Computed values

NaCl-type indium phosphide | LDA (remark: without LO-TO splitting) | ω_max(Γ) 175 cm^-1 [measured: InP (zinc blende, F-43m): highest zone-centre phonon = 305 cm⁻¹ (single crystal, 300 K, Raman scattering)]
ordered Mg0.5Cd0.5Te [P-4m2, tetragonal], -2.4% uniaxial deformation along [001] | PBE (remark: without LO-TO splitting) | ω_max(Γ) 244 cm^-1
ThBi2 [P4/nmm] | PBEsol (remark: without LO-TO splitting) | ω_max(Γ) 118 cm^-1
strontium calcium titanium oxide (SrCaTi2O6) [I-42m, tetragonal], under biaxial strain of -1.2% in the (001) plane | PBEsol (remark: without LO-TO splitting) | ω_max(Γ) 828 cm^-1
ordered CdS0.5Te0.5 [P-4m2, tetragonal] | PET-OMat-S (machine-learned potential) (remark: without LO-TO splitting) | ω_max(Γ) 221 cm^-1
tungsten carbide (W6C5) [C2/m, monoclinic] | PET-OMat-S (machine-learned potential) (remark: without LO-TO splitting) | ω_max(Γ) 710 cm^-1
SnNb2CGe2 [I-4m2, tetragonal] | PET-OMAD-S (machine-learned potential) (remark: without LO-TO splitting) | ω_max(Γ) 699 cm^-1
copper indium diselenide (CuInSe2) [P-4m2, tetragonal], P = 1.5 GPa | PBEsol (remark: without LO-TO splitting) | ω_max(Γ) 216 cm^-1 [measured: CuInSe2 (I-42d) at ambient pressure: highest zone-centre phonon = 212 cm⁻¹ (unpolarised far-infrared reflectivity)]
Ni2Cu3Al3 intermetallic [P4mm, tetragonal] | PET-OMat-S (machine-learned potential) (remark: without LO-TO splitting) | ω_max(Γ) 355 cm^-1
magnesium gallium oxide (Mg4Ga2O7) [P6_3/mmc, hexagonal] | SevenNet-l3i5 (machine-learned potential) (remark: without LO-TO splitting) | ω_max(Γ) 645 cm^-1
alpha-tungsten disilicide | LDA (remark: without LO-TO splitting) | ω_max(Γ) 459 cm^-1 [measured: WSi2 (I4/mmm): highest zone-centre phonon = 450 cm⁻¹ (film, Raman scattering)]
TiW intermetallic [Cmmm, orthorhombic], +1.5% uniaxial deformation along [010] | PBEsol (remark: without LO-TO splitting) | ω_max(Γ) 239 cm^-1
silicon (Si) [Ia-3, cubic], under biaxial strain of +2% in the (001) plane | SCC-DFTB (tight binding) (remark: without LO-TO splitting) | ω_max(Γ) 457 cm^-1 [measured: unstrained Si (Fd-3m): highest zone-centre phonon = 520.9 cm⁻¹ (Raman)]
marcasite FeS2 [Pnnm], -1% biaxial strain in the (001) plane | PBE (remark: without LO-TO splitting) | ω_max(Γ) 467 cm^-1 [measured: unstrained FeS2 (Pnnm): highest zone-centre phonon = 455 cm⁻¹ (Raman scattering)]
SrGe2Si2 [P-3m1, trigonal] | r2SCAN (remark: without LO-TO splitting) | ω_max(Γ) 330 cm^-1
Sn3S2Te [P-3m1, trigonal] | r2SCAN (remark: without LO-TO splitting) | ω_max(Γ) 218 cm^-1
magnesium iodide (MgI2) [R-3m, rhombohedral], under biaxial strain of -1.5% in the (0001) plane | PBEsol+D3(BJ) (remark: without LO-TO splitting) | ω_max(Γ) 296 cm^-1
alpha-cesium chloride, +1.5% biaxial strain parallel to (001), zero out-of-plane strain | PBE (remark: without LO-TO splitting) | ω_max(Γ) 68 cm^-1 [measured: CsCl (Pm-3m): highest zone-centre phonon = 101 cm⁻¹ (film, far-infrared transmission)]
CSi3 [P3m1, trigonal], +0.5% uniaxial deformation along [0001] | PBE (remark: without LO-TO splitting) | ω_max(Γ) 690 cm^-1
calcium iron phosphide (CaFe2P2) [I4/mmm, tetragonal] | r2SCAN (remark: without LO-TO splitting) | ω_max(Γ) 425 cm^-1
tungsten(VI) oxide (WO3) [Pm-3m, cubic] | LDA (remark: without LO-TO splitting) | ω_max(Γ) 574 cm^-1
rock salt lutetium monoselenide | r2SCAN (remark: without LO-TO splitting) | ω_max(Γ) 187 cm^-1
rubidium lead oxide (Rb2PbO2) [P2_12_12_1, orthorhombic] | MACE-MPA-0 (machine-learned potential) (remark: without LO-TO splitting) | ω_max(Γ) 489 cm^-1
ordered CdS0.5Se0.5 [P-4m2, tetragonal], -1% uniaxial deformation along [100] | PBE (remark: without LO-TO splitting) | ω_max(Γ) 238 cm^-1